DFT results

Task: estimate the MACE-MPA-0 (machine-learned potential) result for HgPt2Te3 (space group P-3m1).
Answer: cell volume per atom 26.2 Å3/atom

Q: What does PBEsol give for N5Nb4Ta (space group Cm) (+1.5% biaxial strain in the (001) plane)?
A: The cell volume per atom is 10.9 Å3/atom.

Q: What does PBE+U give for Eu2PrAlO5 (space group Cmc21)?
A: The cell volume per atom is 16.2 Å3/atom.

Measurements on Al2MgS4 (Pnma) find a volume of 19.10 Å³/atom (diffraction).
Task: estimate the PET-OMat-S (machine-learned potential) result for spinel Al2MgS4.
Answer: cell volume per atom 19.2 Å3/atom

Q: What does r²SCAN give for AlO2Rb (space group Fd-3m) (+3% biaxial strain in the (110) plane)?
A: The me* is 0.40 m0.

Q: What does HSE06 give for MnSnTe3 (space group R3)?
A: The computed Eg is 0.00 eV.

Q: What does PET-OMat-S (machine-learned potential) give for PdPtTe2 (space group Pmmm) (+1.5% uniaxial strain along [001])?
A: The E_strain is 1.200 meV per atom and the uniaxial stress (tension positive) is 0.934 GPa.

Task: estimate the PBE result for In3N2As (space group P3m1).
Answer: cell volume per atom 19.9 Å3/atom

Task: estimate the LDA result for O6Pb2RuZr (space group Pmm2).
Answer: electronic density of states near the Fermi level (within about 0.2 eV) 0.429 states/eV per atom, spin polarization around the Fermi energy 10.81 % and max. atomic spin moment ms 0.492 μB

As measured, unstrained PtSn (P63/mmc) has a volume of 19.78 Å³/atom (diffraction).
Q: What does PET-OMat-S (machine-learned potential) give for NiAs-type PtSn (+1% uniaxial strain along [11-20])?
A: The cell volume per atom is 20.9 Å3/atom.

Task: estimate the PBE result for Pb4HgSnTe6 (space group P-3m1) (remark: doubtful: the cell is unstable against strain in DFT).
Answer: elastic stiffness coefficient c11 -44.02 GPa, elastic stiffness coefficient c12 132.0 GPa, elastic stiffness coefficient c13 30.43 GPa, elastic stiffness coefficient c33 56.73 GPa and elastic stiffness coefficient c44 -229.7 GPa

Q: What does HSE06@PBE give for HfO8Zr3 (space group P-4m2)?
A: The computed Eg is 6.14 eV.